DFT results

AgCuIn (space group Imma, #74) / DFT (LDA) / theoretical band-gap energy 0.00 eV
CoIr (space group R-3m) / DFT (LDA) (remark: not the ground state) / total magnetic moment per atom 0.73 Bohr magnetons per atom
ordered KTa0.5Nb0.5S3 (space group Pmm2, #25) / DFT (PBE) / near-Fermi-level density of states (DOS, window half-width ≈ 0.2 eV) 0.131 states/eV per atom
ordered NiSi0.5Ge0.5 (space group Pmc2_1, #26) / DFT (PBEsol) / formation enthalpy -0.43 eV atom⁻¹
In2TeP (space group Imma), at 2 GPa / DFT (LDA) / theoretical band-gap energy 0.00 eV
MnGeSb2TeSe4 (space group Cm) / DFT (r2SCAN) / D_calc 5.559 g cm⁻³ / nearest-neighbor distance averaged over all atoms 2.626 Å / lattice parameter a 12.76 Å / b 5.852 Å / cell parameter along the c axis 9.113 Å / conventional unit cell angle β 134.4 deg
ZrSiO4 (space group Cmmm, #65) / DFT (PBE) / volume per atom 10.5 Å³ per atom [experimental value: ZrSiO4 (I41/amd): volume 10.99 Å³/atom (diffraction)]
GeSi7 (space group Amm2) / GFN1-xTB (tight binding) / volume per atom 22.3 Å³ per atom
In3GaPAs3 (space group Pmm2) / DFT (r2SCAN) (remark: doubtful: it includes the strain energy of another functional's geometry) / formation enthalpy -0.39 eV atom⁻¹
CrMoC2 (space group R-3m, #166) / SevenNet-l3i5 (machine-learned potential) / elastic tensor component C44 136.6 GPa / Poisson's ratio (Voigt–Reuss–Hill average) 0.367 / longitudinal sound speed in the polycrystalline material 7.762 km/s / aggregate shear-wave velocity VS 3.557 km/s / Debye temperature from elastic wave velocities 562.1 K
TaNb4N5 (space group R-3m) / DFT (PBE) / volume per atom 10.8 Å³ per atom
rhombohedral Al4C3 / DFT (PBE) / lattice parameter a 3.356 Å / cell parameter along the c axis 25.13 Å / D_calc 2.926 g cm⁻³ / nearest-neighbor distance averaged over all atoms 1.976 Å / shortest C nearest-neighbour distance 1.930 Å / maximum distance from C to its first-shell neighbors 2.181 Å [experimental value: a = 3.33, c = 24.94 Å (D71), density 2.99 g/cm³ (specific gravity)]
ordered Ba0.5Sr0.5Hf0.5Ti0.5O3 (space group Pmmm, #47) / SevenNet-0 (machine-learned potential) / volume per atom 13.6 Å³ per atom
RhCo (space group P63/mmc) / WC / near-Fermi-level density of states (DOS, window half-width ≈ 0.4 eV) 1.347 states/eV per atom / spin polarization near the Fermi level -19.07 % / largest local spin magnetic moment μ_spin 1.840 μB
ZrMo3N4 (space group P-3m1, #164) / DFT (PBEsol) / theoretical band-gap energy 0.00 eV
SnZnTe2 (space group R-3m, #166), under 3 GPa pressure / RPBE / volume per atom 27.4 Å³ per atom
PbH2GeO4 (space group I-42d, #122) / SevenNet-l3i5 (machine-learned potential) (remark: without LO-TO splitting) / highest Γ-point phonon frequency 1360 cm-1
Co3Pd (space group P-6m2) / EAM (force field) / volume per atom 12.2 Å³ per atom
ordered Sn0.625Ge0.375O (space group Cm, #8) / r2SCAN+rVV10 (remark: doubtful: the cell's symmetry or starting geometry may have kept it from a lower structure) / theoretical band-gap energy 1.59 eV
ordered WS0.25Se1.75 (space group Pm, #6), biaxially strained by +1% in the (001) plane / PBE+D3(BJ) / volume per atom 19.9 Å³ per atom
NdTaO4 (space group P2/c), +2% biaxial strain in the (010) plane / PET-OMat-S (machine-learned potential) / volume per atom 13.8 Å³ per atom [experimental value: unstrained NdTaO4 (C2/c): volume 13.12 Å³/atom (diffraction)]
CuScO2 (space group P63/mmc), on the lattice of CuGaO2 / DFT (PBEsol) / lowest optical phonon frequency at Γ (imaginary shown as negative) 13.05 cm-1 / mean high-frequency relative permittivity 6.719 / directionally averaged long-wavelength refractive index 2.592
CuInCl4 (space group P2/m) / PBE+D3(BJ) / theoretical smallest valence-to-conduction band gap at the same k-point 0.513 eV
CrNbO4 (space group Cmmm, #65), nonmagnetic calculation / DFT (PBE) / lattice parameter a 6.620 Å / b 6.679 Å / cell parameter along the c axis 2.918 Å / D_calc 5.377 g cm⁻³ / nearest-neighbor distance averaged over all atoms 1.959 Å
Ba2PCl (space group R-3m, #166), +4.5% uniaxial strain parallel to [1-100] / DFT (LDA) / theoretical band-gap energy 0.77 eV
CsSnClI2 (space group Pmmm), -1.5% uniaxial strain along [010] / DFT (PBE) / hole effective mass (harmonic mean over directions) 0.369 m_0
In3P2Sb (space group I-4m2, #119) / DFT (LDA) (remark: doubtful) / G_Hill 24.76 GPa / modulus of elasticity (Hill average) 65.17 GPa / elastic tensor component C11 92.62 GPa / elastic tensor component C12 40.27 GPa / elastic tensor component C13 46.21 GPa / elastic tensor component C33 81.64 GPa
TiSn3O8 (space group Immm, #71) / DFT (r2SCAN) / volume per atom 11.7 Å³ per atom
ordered In0.5Ga0.5S0.5Se0.5 (space group P3m1, #156), biaxially strained by +1.5% in the (0001) plane / PET-OMat-S+D3(BJ) (machine-learned potential) / volume per atom 25.9 Å³ per atom
CaH2O2 (space group P-3m1, #164), biaxially strained by -0.75% in the (0001) plane / PBE+D3(BJ) / low-frequency dielectric constant 10.2
CoPdNi2 (space group C2/m, #12), +2% uniaxial strain parallel to [100] / DFT (PBEsol) / volume per atom 11.7 Å³ per atom
demicheleite-(Cl) (BiSCl) / HSE06@PBE / theoretical band-gap energy 2.42 eV [experimental value: band gap 1.89 eV (experimental value quoted from Springer Materials)]